DFT results

PBE+rVV10L gives Ga3PSb2 (P3m1, no. 156) (at 3 gigapascals) an atomic volume of 25.2 Å3/atom.

HSEsol gives zinc-blende InAs (F-43m) a calculated smallest direct gap of 0.365 eV. As measured, InAs (F-43m) has a band gap of 0.35 eV (298 K).

rigid-ion Morse (force field) gives rutile GeO2 (P4_2/mnm, no. 136) (remark: without LO-TO splitting) a top zone-centre optical mode of 974 cm^-1. In experiments on GeO2 (P42/mnm), the highest zone-centre phonon is 870 cm⁻¹ (rutile, single crystal, nonpolarized backscattering Raman).

MACE-MPA-0 (machine-learned potential) predicts that NbO2 (C2/m, no. 12) has an atomic volume of 14.0 Å3/atom. Experiment gives NbO2 (I41/a) a volume of 11.71 Å³/atom (diffraction).

r2SCAN predicts that LiNb2VO8 (Pmmn, no. 59) has a calculated lowest unoccupied minus highest occupied band energy on the Brillouin-zone sampling grid (can exceed the band gap, 0 if smaller than 0.1 eV) of 2.40 eV.

PBE gives Cd4SnS3Te2 (I4mm, no. 107) an atomic volume of 26.1 Å3/atom.

PBE+D3(BJ) predicts that 1T-HfSe2 (P-3m1, no. 164) (uniaxially strained by +1.6% along [11-20]) has an E_strain of 2.065 meV per atom and a tension-positive uniaxial stress of 1.732 GPa.

PET-MAD-S 1.6 (machine-learned potential) predicts that PdTe2 (Pa-3, no. 205) (at 1 gigapascals) has an atomic volume of 24.9 Å3/atom. In the lab, PdTe2 (P-3m1) at ambient pressure shows a volume of 23.90 Å³/atom (113 K, diffraction).

MACE-MPA-0 (machine-learned potential) gives TiTa2NbCo8 (R3m, no. 160) ([0001] axis strained by +1.6%, remaining dimensions unchanged) an E_strain of 3.233 meV per atom and a tension-positive uniaxial stress of 5.008 GPa.

Tersoff (force field) gives 2H-SiC (P63mc) (started as wurtzite) an atomic volume of 9.8 Å3/atom. Experiment gives it a volume of 10.34 Å³/atom (diffraction).

PBEsol predicts that TiMnSi2 (P21) has an atomic volume of 12.9 Å3/atom.

r2SCAN0 gives CsSrF3 (Pm-3m) a calculated smallest direct gap of 9.670 eV.

LDA gives SiGe (Ama2) an atomic volume of 20.6 Å3/atom.

PBEsol gives Sc4In3YN8 (Pm, no. 6) a hole effective mass (harmonic mean over directions) of 0.596 m_0.

rev-vdW-DF2 gives Ge4SSe3 (Pm, no. 6) (uniaxially strained by +2% along [100]) an atomic volume of 23.1 Å3/atom.

LAK predicts that ZrFe4Al8 (I4/mmm, no. 139) (FM state) (remark: doubtful: it includes the strain energy of another functional's geometry) has a heat of formation of -0.28 eV/atom.